Task: estimate the DFT (PBE) result for ordered GeTe0.25S0.75 (R3m) (remark: doubtful).
Answer: hole mass (harmonic mean over directions) 0.517 m_e

Q: What does HSEsol give for an atomically thin sheet of CrBr2Cl (remark: doubtful: it includes the strain energy of another functional's geometry)?
A: The energy of mixing from CrBr3 and CrCl3 as such sheets is 3.618 meV/atom.

Q: What does AM05 give for zinc-blende BAs?
A: The volume is 14 Å³/atom.
As measured, it has a volume of 13.63 Å³/atom (diffraction).

Task: estimate the DFT-LDA result for ordered MoS1.25Se0.75 (P3m1).
Answer: calculated gap between filled and empty levels 0.098 eV

Task: estimate the r²SCAN+rVV10 result for BiNbO4 (bismuth niobium oxide) (P2/c).
Answer: calculated widest gap near the Fermi level 2.531 eV and calculated gap between filled and empty levels 2.531 eV
In the lab, BiNbO4 (phase not stated) shows a band gap of 2.6 eV.

Q: What does SevenNet-0 (machine-learned potential) give for the neutral Cd_Zn defect (site 3 of 4) in ordered Cd0.5Zn0.5S0.75Se0.25 (P3m1) (48-atom supercell, referenced to the pure elements)?
A: The defect formation energy is 0.2 eV.

Q: What does DFT (PBE) give for the (100) surface plane of intermetallic Co2Al3 (C2/m) (t_film = 14.8 Å) (remark: doubtful: the cells may differ in a second way, such as a distortion that only some of them made, so their differences needn't come from the stated change)?
A: The work function is 3.8 eV.

Q: What does r²SCAN+rVV10 give for the (010) surface plane of InGaAlN3 (indium gallium aluminum nitride) (Cm) (t_film = 14.7 Å) (remark: doubtful: it includes the strain energy of another functional's geometry)?
A: The surface energy is 2.0 J/m2.

Task: estimate the DFT (PBE) result for the (11-20) surface plane of intermetallic TiIn (P-6m2) (t_film = 4.6 Å).
Answer: net moment 0.4 μB/atom

Task: estimate the DFT (PBE) result for Cd3CoSe2S2 (Amm2).
Answer: energy of formation -0.4 eV/atom

Q: What does r2SCAN meta-GGA give for the neutral V_Sn defect in a sheet of SnO (tin oxide) (supercell size: 36 atoms, chemical potential limit: O-rich) (remark: doubtful: it includes the strain energy of another functional's geometry)?
A: The defect formation energy is 0.5 eV.

Task: estimate the PET-MAD-S 1.6+D3(BJ) (machine-learned potential) result for the (11-20) surface plane of ordered Zn0.5Hg0.5Se0.5Te0.5 (R3m) (t_film = 6.4 Å).
Answer: surface energy 0.3 J/m2

Task: estimate the PW91 result for the Sb_S defect in a sheet of GeS (25% Sb substitution) (remark: doubtful).
Answer: work function 4.5 eV

Task: estimate the DFT (PBEsol) result for the neutral Se_S defect in PdSeS (P2_1/c) (cell size N_atoms = 24).
Answer: largest shift of a host atom 0.068 Å

Task: estimate the AM05 result for Au substituting for Pd (8-fold site) in CaPd5 (P6/mmm) (1 in 30).
Answer: density of states within about 0.4 eV of the Fermi level 0.807 states/eV per atom

Task: estimate the optB88-vdW result for Bi3SbSeTe5 (Cm) (remark: doubtful: the gap is so narrow that the bands may be inverted).
Answer: mean electron mass 0.11 m_e

Q: What does DFT (PBE) give for the neutral V_Si defect (next to 5 Si and 5 Ti) in Ti3MoSi8 (titanium molybdenum silicide) (C222) (cell size N_atoms = 36)?
A: The density of states within about 0.4 eV of the Fermi level is 0.391 states/eV per atom.

Q: What does RPBE give for the (10-10) surface of PtCuSn2 (P-3m1) (10.6 Å film)?
A: The calculated band gap is 0.0 eV.

Q: What does PBE+D3(BJ) give for TiSnSe4 (C2/m)?
A: The lattice constant a is 13.32 Å, the lattice constant b is 3.629 Å, the lattice constant c is 6.609 Å, the density is 5.758 g/cm³, the mean distance to the nearest neighbour is 2.597 Å and the β of the conventional cell is 119.4 °.

Q: What does DFT (PBE) give for the (11-20) surface plane of ordered In0.2Ga0.8Sb (R3m) (t_film = 4.4 Å)?
A: The ionization energy is 4.8 eV.

Q: What does rev-vdW-DF2 give for an atomically thin sheet of GeBiSbTe4 (R3m) (1 monolayer) (remark: doubtful)?
A: The ionization energy is 4.8 eV.

Task: estimate the DFT (PBEsol) result for diamond cubic Si.
Answer: volume 20 Å³/atom
Measurements on Si (Fd-3m) find a volume of 20.02 Å³/atom (298 K, diffraction).

Q: What does r2SCAN meta-GGA give for the (100) surface plane of intermetallic Ca3Au (Pnma) (t_film = 7.8 Å)?
A: The work function is 2.5 eV.

Task: estimate the PBE+D3 result for the (11-20) surface of K5Cl3Br2 (R-3m) (9.0 Å film).
Answer: ionization energy 5.7 eV